First-principles data

ZnCdGa4O8 in F-43m, at 2.5 GPa
functional: GGA-PBEsol
volume: 10.8 A^3/atom

Ca2LaRuO6 in R-3, no. 148
functional: GGA-PBEsol
remark: not the ground state
heat of formation: -2.43 eV/atom

Al3As2Sb in I-4m2, +2% biaxial strain in the (001) plane
functional: B3LYP
calculated min. direct gap: 2.252 eV

Ga2AsBr in R3m, +0.5% biaxial strain in the (0001) plane
functional: rev-vdW-DF2
strain perpendicular to the (0001) plane: -0.357 %

Ag12Sn3Sb in Pmm2, no. 25, -4.5% uniaxial strain along [100], other dimensions held
functional: r²SCAN
mean distance to the closest neighbouring atom: 2.868 Å
shortest Ag–neighbor distance in the first coordination shell: 2.853 Å
d_max from Ag to its first coordination shell: 3.119 Å

Y2MnCoO6 in P-6m2, -1% biaxial strain in the (11-20) plane
functional: GGA-PBEsol
remark: not the ground state; doubtful: the cells may differ in a second way, such as a distortion that only some of them made, so their differences needn't come from the stated change
unit cell dimension a: 3.500 Å
mass per unit volume: 5.354 g/cm³
mean distance to the closest neighbouring atom: 1.931 Å
shortest O–neighbor distance in the first coordination shell: 1.816 Å
d_max from O to its first coordination shell: 2.605 Å
strain perpendicular to the (11-20) plane: 2.186 %

Cs4ZrSnI12 in R-3m, no. 166, +2.25% biaxial strain in the (11-20) plane, other dimensions held
functional: PET-MAD-S 1.6+D3(BJ) (machine-learned potential)
E_strain: 3.531 meV/atom
⟨σ∥⟩ (tension positive): 0.573 GPa

In2ClI in Amm2, -0.75% uniaxial strain along [010]
functional: DFT-LDA
calculated energy gap: 0.64 eV

Cs3LuBr6 in Fm-3m, no. 225
functional: PET-OMAD-S (machine-learned potential)
remark: without LO-TO splitting
highest-frequency Γ mode without LO–TO splitting: 161 cm^-1

Ni5Cu3Sn4 in P3m1, no. 156
functional: LAK
remark: doubtful: it includes the strain energy of another functional's geometry
heat of formation: 0.13 eV/atom

SbB7N8 in Amm2, no. 38
functional: DFT-LDA
remark: doubtful
N(E) within ~0.4 eV of EF: 0.165 states/eV per atom

MoS3, freestanding sheet
functional: HSE06@PBE
electron affinity (EA): 5.29 eV

HfPtS2Se2 in P2/m, no. 10
functional: PBE+D3(BJ)
directional harmonic mean hole mass ⟨1/mh*⟩⁻¹: 0.510 m_0

ordered AlSe0.5S0.5, freestanding sheet
functional: DFT-LDA
remark: without LO-TO splitting
highest-frequency Γ mode without LO–TO splitting: 485 cm^-1

four-layer hexagonal BaRuO3, +3% biaxial strain in the (0001) plane
functional: PET-OMAD-S (machine-learned potential)
E_strain: 16.15 meV/atom
⟨σ∥⟩ (tension positive): 6.133 GPa

ordered CsPbBr1.5I1.5 in Pmmm, no. 47
functional: HSE
calculated energy gap: 2.08 eV
experiment: CsPbBr1.5I1.5 (alloy, Pnma): band gap = 2.17 eV (film, 295 K, optical absorption)